AlAu2Mg (#225) by HSE → volume 16.8 A^3/atom
PdSrAs (#187) by HSE → volume 23.7 A^3/atom
C10H2F4O2Te (#2) by HSE06+D3 → volume 12.8 A^3/atom
rock-salt YN (Fm-3m) by r²SCAN → volume 14.7 A^3/atom; vs lab value: volume = 14.50 Å³/atom (diffraction)
Al3NiCo (#44) by r²SCAN → volume 12.9 A^3/atom
ordered Hg0.5Mg0.5Se0.5Te0.5 (#160) by GGA-PBEsol → volume 30.9 A^3/atom
ordered W0.75Mo0.25SeTe (#8), +1% uniaxial strain along [100] by MACE-MPA-0+D3(BJ) (machine-learned potential) → volume 22.9 A^3/atom
Ba2HfS4 (Pbam) by PET-OMAD-S (machine-learned potential) → volume 26.7 A^3/atom